Computed values

At the PBEsol+DMFT at 600 K with a fixed double counting level, C2 Si1 V3 in P6<sub>3</sub>/mmc, no. 194 shows a magnetic ions' share of the states at the poorer edge of the gap by DMFT, taken as 0 if there is no gap or a wide band sets it of 0.00 %.

According to r²SCAN+rVV10, ilmenite-type TiSnO<sub>3</sub> has a net moment of 0.00 μB per atom.

At the r2SCAN meta-GGA level, Al1 S3 Sr2 in P2<sub>1</sub>, no. 4 shows a density of 3.12 g/cm³ and a cohesive energy of 4.60 eV/atom.

According to GGA-PBEsol, Ba1 Sn2 in P-3m1, no. 164 has a net moment of 0.00 μB per atom.

At the r2SCAN meta-GGA level, Ge5 Sc2 in Imma, no. 74 shows a density of 5.20 g/cm³, an energy above competing phases of 27 meV/atom, a cohesive energy of 4.41 eV/atom and a states at Fermi level of 0.30 per eV per atom.

At the r2SCAN meta-GGA level, Al1 In2 in P2<sub>1</sub>/c, no. 14 shows a volume of 23.3 Å³ per atom.

At the derived from diffusion Monte Carlo on cohesion (with LDA's fixed nodes) and from the RPA on formation and cohesion (on r²SCAN's orbitals) level, O4 P1 Sb1 in P4/nmm, no. 129 shows a shortfall of the RPA's cohesive energy of 0.25 eV per atom.

According to r2SCAN meta-GGA, Mo3 N4 in Pbcm, no. 57 has a net moment of 0.00 μB per atom.

At the r²SCAN+rVV10 level, the (0001) facet of Cd1 Te1 in P-3m1, no. 164 shows a surface energy of 0.13 J/m².

At the r2SCAN meta-GGA level, Ti2O3 in Im-3m shows an energy of formation of -3.10 eV per atom. When Ti2O3 (trigonal, R-3c) is measured, the formation enthalpy is -1521 kJ/mol, or -3.153 eV/atom (298 K).

According to r²SCAN+rVV10, Ag1 O6 P1 Sc2 in P-1, no. 2 has a volume of 12.0 Å³ per atom.

According to r2SCAN meta-GGA, B1 Ir1 Y1 in P6<sub>3</sub>mc, no. 186 has a volume of 16.6 Å³ per atom.

At the r2SCAN meta-GGA level, F6 Ni1 Pt1 in Fm-3m, no. 225 shows a net moment of 0.00 μB per atom. When F6 Ni1 Pt1 (LiSbF6 type, R-3) is measured, the saturation moment per atom is 0.136 μB (4.2 K, magnetization vs 1/H).

At the r²SCAN+rVV10 level, Cl5 Co1 Cs2 I1 Tl1 in I4/mmm, no. 139 shows a largest atomic moment of 2.45 μB, a magnetisation of 0.00 T and a lead of parallel spins over the best other order of -81 meV per magnetic atom.

According to r2SCAN meta-GGA, CrTiO4 in P21/c has an energy of formation of -2.70 eV per atom.

At the r²SCAN+U level, Fe1 O5 Ru1 Sc1 in P2<sub>1</sub>/c, no. 14 shows a density of 4.25 g/cm³ and an energy above competing phases of 158 meV/atom.

At the r2SCAN meta-GGA level, NdMo2O7 in Pnma shows an energy of formation of -2.54 eV per atom.

According to r²SCAN+rVV10, S5 Sn3 in Pm, no. 6 has a volume of 23.6 Å³ per atom.

At the r2SCAN meta-GGA level, TiO2 in P3121 shows a computed least direct gap of 4.06 eV. In experiments on TiO2 (anatase, I41/amd), the smallest direct gap is 3.5 eV.

At the r²SCAN+DMFT at 600 K with a fixed double counting level, C7 S8 Ti2 V2 in P3, no. 143 (double counting: fixed, bands: r2scan, kelvin: 600) shows a magnetic ions' share of the states at the poorer edge of the gap by DMFT, taken as 0 if there is no gap or a wide band sets it of 0.00 %.

According to r²SCAN+rVV10, Au2ZrOSe4 in P21/m has a density of 8.10 g/cm³, an energy above competing phases of 48 meV/atom and a cohesive energy of 4.43 eV/atom.

According to r²SCAN+rVV10, Co2 Mo1 Nb1 S6 in C2/m, no. 12 has a volume of 16.4 Å³ per atom.

At the r2SCAN meta-GGA level, the (210) facet of half-Heusler YNiSb (no spin) shows a surface energy of 1.42 J/m².

At the r2SCAN meta-GGA level, Al1 O4 P1 in P2<sub>1</sub>, no. 4 shows a volume of 15.3 Å³ per atom. As measured, Al1 O4 P1 (P3121) has a volume of 12.89 Å³/atom (diffraction).

According to r²SCAN+rVV10, Nb1 P1 Se1 in R-3m, no. 166 has a density of 5.56 g/cm³, a cohesive energy of 5.15 eV/atom and a states at Fermi level of 0.423 per eV per atom.

At the r2SCAN meta-GGA level, the (201) facet of Pa2 Si2 Zn1 in P4/mbm, no. 127 shows a surface energy of 1.53 J/m².

According to r²SCAN+U, Gd2 O5 V1 in P2<sub>1</sub>/c, no. 14 has a volume of 14.1 Å³ per atom.

At the r²SCAN+rVV10 level, Cu1 La1 Si1 Te4 in Pnn2, no. 34 shows a computed band gap of 0.92 eV.

At the r2SCAN meta-GGA level, N1 Y3 in P6<sub>3</sub>/mmc, no. 194 shows a net moment of 0.00 μB per atom.

According to r²SCAN+U+rVV10, Ga2TiO4Se in Pnc2 has a volume of 13.9 Å³ per atom.

According to r2SCAN meta-GGA, GaRuO4 in P21212 has a largest atomic moment of 1.31 μB, a magnetisation of 0.00 T and a lead of parallel spins over the best other order of -223 meV per magnetic atom.

At the r²SCAN+U+rVV10 level, Bi1 O5 Si1 Ti1 in P4/nmm, no. 129 shows a density of 4.87 g/cm³, an energy above competing phases of 335 meV/atom and a states at Fermi level of 0.11 per eV per atom.